compound & space group & case & method & remark & result & measured \\
\hline
orthorhombic Ga$_2$TiSc & Pmm2, orthorhombic & - & DFT (PBEsol) & - & formation enthalpy -0.3 eV per atom & - \\
tetragonal Au$_5$HCl$_4$ & I4/mmm, tetragonal & - & r2SCAN+D3(BJ) & - & lowest zone-center optical phonon frequency (negative if imaginary) -476.1 cm-1 & - \\
monoclinic GeSn$_2$N$_4$ & P2$_1$/m, monoclinic & ε_[001] = +3%, uniaxial & TPSS & doubtful & reciprocal of the direction-averaged inverse hole effective mass 4.114 m_e & - \\
monoclinic ordered Ge$_{0.5}$Si$_{0.5}$O$_2$ & P2$_1$, monoclinic & ε_[100] = +1%, uniaxial & HSE06@PBE & - & calculated band gap 5.9 eV & - \\
trigonal Sn$_2$CdAu & P$\bar{3}$m1, trigonal & ε$_{biax}$ = +1.5% in the (10$\bar{1}$0) plane & PET-OMat-S (machine-learned potential) & - & strain-induced change in total energy 2.040 meV/atom; mean in-plane stress σ$_∥$ (positive = tensile) 0.776 GPa & - \\
Ti3Ta3C4Si2 & P3m1 & +4.5% biaxial strain in the (10-10) plane & DFT (PBEsol) & - & strain-induced change in total energy 54.82 meV/atom; mean in-plane stress σ$_∥$ (positive = tensile) 15.44 GPa & - \\
monoclinic CaNaBO$_3$ & C2/c, monoclinic & - & DFT (PBEsol) & - & mean atomic volume 12 Å^3/atom & - \\
Pt2AgZn & Pmmm & -2% biaxial strain in the (100) plane & DFT (PBEsol) & - & mean atomic volume 15 Å^3/atom & - \\
orthorhombic PtHfSi$_2$ & Pmn2$_1$, orthorhombic & - & r2SCAN meta-GGA & - & formation enthalpy -0.6 eV per atom & - \\
monoclinic AlNiCo & Cm, monoclinic & ε$_{biax}$ = +2% in the (001) plane & DFT (PBE) & - & density of states within about 0.2 eV of the Fermi energy 0.897 states/eV per atom; spin polarisation in the vicinity of the Fermi level -35.89 %; maximum local spin moment 0.720 Bohr magnetons; strain-induced change in total energy 6.827 meV/atom; mean in-plane stress σ$_∥$ (positive = tensile) 4.928 GPa & - \\
tetragonal MnSrF$_4$ & I4/mcm, tetragonal & same cell size and shape as CaMnF$_4$ & PBEsol+U & - & net magnetic moment μ 0.8 μB/atom & - \\
orthorhombic ordered Zr$_{0.5}$Ti$_{0.5}$VO$_4$ & C222, orthorhombic & ε_[100] = -0.5%, uniaxial & DFT (PBEsol) & - & net magnetic moment μ 0.2 μB/atom & - \\
hexagonal gallium nitride & P6$_3$/mmc, hexagonal & 10 GPa & DFT (PBE) & - & calculated band gap 2.0 eV & GaN (phase not stated) at ambient pressure: band gap 3.5 eV (direct, at low temperature) \\
AuTe2I & No. 51 & (010) in-plane biaxial strain of -3% & r2SCAN meta-GGA & - & maximum distance from Au to its first-shell neighbors 2.715 Å; strain component in the direction normal to (010) 1.714 % & - \\
trigonal NbSiC$_2$ & P3m1, trigonal & - & DFT (PBEsol) & - & density of states within about 0.4 eV of the Fermi energy 0.283 states/eV per atom & - \\
ZrSn3Te8 & P-3m1 & - & rVV10 & - & ρ 6.194 g/cc; average nearest-neighbor distance 3.038 Å; cell length a 4.266 Å; lattice constant c 24.97 Å; ⟨d$_{NN}$⟩ (Te site, 3-fold coordination) 3.046 Å & - \\
cubic SnTiCa$_2$O$_6$ & Fm$\bar{3}$m, cubic & - & LAK & doubtful: the cell is unstable against strain in DFT & aggregate compressional wave velocity V$_P$ 8.204 km/s; aggregate shear-wave velocity V$_S$ 4.575 km/s; θ$_D$ from elastic constants 654.8 K & - \\
orthorhombic ordered NbAs$_{0.5}$P$_{0.5}$ & Imm2, orthorhombic & - & PET-OMAD-S (machine-learned potential) & - & bulk modulus 167 GPa & - \\
monoclinic RbGeBrI$_2$ & Cm, monoclinic & - & PBE+D3(BJ) & - & electron band mass 0.26 m_e & - \\
h-BN & P63/mmc & -2% biaxial strain in the (0001) plane & GW (G₀W₀@PBE) & - & calculated band gap 5.3 eV & unstrained BN (hexagonal (α-BN), P63/mmc): band gap 6.0 eV (approximate) \\
monoclinic ordered ZnSe$_{0.5}$Te$_{0.5}$ & P2, monoclinic & - & MACE-MPA-0 (machine-learned potential) & - & formation enthalpy -0.4 eV per atom & - \\
monoclinic rubidium molybdate & - & ε_[100] = +1%, uniaxial & DFT (PBE) & - & cell length a 13.13 Å; cell length b 6.369 Å; lattice constant c 7.997 Å; ρ 3.662 g/cc; average nearest-neighbor distance 2.097 Å; distance from oxygen to the closest atom in its first coordination shell 1.783 Å & unstrained Rb2MoO4 (C2/m): density 3.85 g/cm³ \\
rutile titanium dioxide & - & ε$_{biax}$ = +3.6% in the (001) plane & r2SCAN meta-GGA & - & mean atomic volume 11 Å^3/atom & unstrained TiO2 (P42/mnm): volume 10.41 Å³/atom (diffraction) \\
rock-salt germanium selenide & - & - & PET-OMat-S (machine-learned potential) & - & mean atomic volume 23 Å^3/atom & GeSe (Pnma): volume 22.91 Å³/atom (diffraction) \\